r²SCAN+rVV10 run on SnNb₂S₆ (space group No. 164) finished: lowest zone-centre optic mode frequency (negative when imaginary) = 25.33 cm-1
r2SCAN meta-GGA run on Zn₃S₂Se (space group No. 119), ε_biax = -0.5% in the (001) plane finished: lattice constant a = 3.855 Å, cell parameter along the c axis = 16.54 Å, theoretical density = 4.583 g/cm^3, mean distance to the closest neighbouring atom = 2.356 Å, min. Zn–1NN distance = 2.342 Å, maximum first-shell Zn–neighbour separation r_max = 2.427 Å
MACE-MPA-0 (machine-learned potential) run on CuAlC₂O₆ (space group No. 148) finished: average volume per atom = 9.7 Å³ per atom
revPBE run on As₂Te₂Se, nanosheet finished: calculated E_g (direct) = 1.164 eV
DFT (PBE) run on gamma-iron (remark: not the ground state) finished: average volume per atom = 10.5 Å³ per atom; vs measured: volume = 11.58 Å³/atom (diffraction)
DFT (PBEsol) run on Bi2FeAlSe6 (space group R3) finished: maximum site-projected spin moment = 3.328 μB
rev-vdW-DF2 run on hexagonal boron nitride finished: formation energy per atom = -1.35 eV atom⁻¹; vs measured: formation enthalpy = -59.97 kcal/mol (hexagonal, 298 K, fluorine combustion calorimetry)
DFT-LDA run on Ga₄N₃Cl₃, nanosheet, uniaxially strained by +2% along a shortest lattice vector, transverse dimensions unchanged finished: hole effective mass m_h* harmonically averaged over directions = 2.128 m_e, E_strain = 4.672 meV atom⁻¹, in-plane uniaxial stress (+ tensile, − compressive) = 2.950 N/m
DFT (PBEsol) run on LiBTe₂ (space group No. 160) finished: electronic density of states near the Fermi level (within about 0.2 eV) = 0.288 states/eV per atom, average Fermi velocity = 3.441 10⁵ m/s
r²SCAN+D3(BJ) run on P-gold monobromide, ε_biax = +1.2% in the (001) plane finished: average volume per atom = 27.7 Å³ per atom; vs measured: unstrained AuBr (P42/ncm): volume = 28.02 Å³/atom (diffraction)
DFT (PBE) run on CaBe₂CS (space group No. 156), ε_biax = +2.4% in the (0001) plane finished: lattice constant a = 3.514 Å, cell parameter along the c axis = 6.290 Å, theoretical density = 2.522 g/cm^3, mean distance to the closest neighbouring atom = 2.051 Å, min. Ca–1NN distance = 2.506 Å, maximum first-shell Ca–neighbour separation r_max = 2.955 Å
TPSS run on BiSb (space group R3m) finished: average volume per atom = 33.6 Å³ per atom
PBE0@PBE run on Mo2Se3Te, sheet (remark: doubtful) finished: EA = 3.43 eV
GW (G0W0 from PBE) run on wurtzite lithium fluoride, ε_biax = +2% in the (0001) plane finished: calculated E_g (direct) = 11.81 eV; vs measured: unstrained LiF (NaCl structure, Fm-3m): band gap = 13.6 eV
r²SCAN+D3(BJ) run on ordered Ga₀.₇₅Al₀.₂₅N (space group No. 8), Cm ordering, 33% unlike pairs (remark: doubtful: it includes the strain energy of another functional's geometry) finished: formation energy per atom = -0.89 eV atom⁻¹
r2SCAN meta-GGA run on In3Ga2AlP6 (space group Cm), +2% uniaxial strain along [100] finished: average volume per atom = 23.2 Å³ per atom
DFT (PBEsol) run on wurtzite aluminium phosphide (space group No. 186) finished: average volume per atom = 20.5 Å³ per atom
r2SCAN meta-GGA run on MgLu (space group No. 221) finished: average volume per atom = 25.7 Å³ per atom; vs measured: volume = 25.89 Å³/atom (diffraction)
r2SCAN meta-GGA run on HgMnTe₂ (space group No. 115) (remark: not the ground state) finished: maximum site-projected spin moment = 4.404 μB
DFT (PBE) run on HfV₃Mn₁₂ (space group No. 25) finished: formation energy per atom = 0.10 eV atom⁻¹
PET-OMat-S (machine-learned potential) run on Pt₄Au₃ (space group No. 160), +1% [0001] uniaxial strain finished: E_strain = 0.635 meV atom⁻¹, uniaxial tensile stress (negative in compression) = 1.260 GPa
DFT-LDA run on InGaSSe (space group No. 156), ε_biax = -1.5% in the (0001) plane finished: hole effective mass m_h* harmonically averaged over directions = 0.237 m_e
PBE+D3(BJ) run on ordered MoS₁.₂₅Se₀.₇₅ (space group No. 156), ε_biax = +2.4% in the (0001) plane (remark: doubtful: the gap is so narrow that the bands may be inverted) finished: hole effective mass m_h* harmonically averaged over directions = 0.753 m_e
optB88-vdW run on WHf2SiO8 (space group P3m1) finished: calculated band gap = 0.00 eV
MACE-MPA-0 (machine-learned potential) run on Zr3N2O3 (space group Cmc21), +2.25% biaxial strain in the (001) plane finished: average volume per atom = 15.2 Å³ per atom
PET-OMAD-S (machine-learned potential) run on ordered Si₃.₅Ge₀.₅C₃ (space group No. 8) finished: lowest zone-centre optic mode frequency (negative when imaginary) = 38.33 cm-1
r2SCAN meta-GGA run on Al₃P₂As (space group No. 44) finished: formation energy per atom = -0.71 eV atom⁻¹
r2SCAN meta-GGA run on Sr2InTaO6 (space group Fm-3m) (remark: doubtful: it includes the strain energy of another functional's geometry) finished: formation energy per atom = -2.97 eV atom⁻¹
DFT (PBE) run on L12 TaIr3 (space group Pm-3m) finished: lowest zone-centre optic mode frequency (negative when imaginary) = 123.8 cm-1
RPBE run on LiRhF₆ (space group No. 148) finished: electronic density of states near the Fermi level (within about 0.2 eV) = 0.778 states/eV per atom, spin polarization P close to the Fermi level = -99.98 %, maximum site-projected spin moment = 0.931 μB
DFT (PBEsol) run on TiTaMo₂ (space group No. 44) finished: average volume per atom = 15.9 Å³ per atom
DFT-LDA run on PbBi₂SnO₆ (space group No. 146) finished: theoretical density = 9.245 g/cm^3, mean distance to the closest neighbouring atom = 2.167 Å, lattice constant a = 5.969 Å, cell parameter along the c axis = 14.67 Å, average distance from the Sn site to its 6 nearest neighbors = 2.095 Å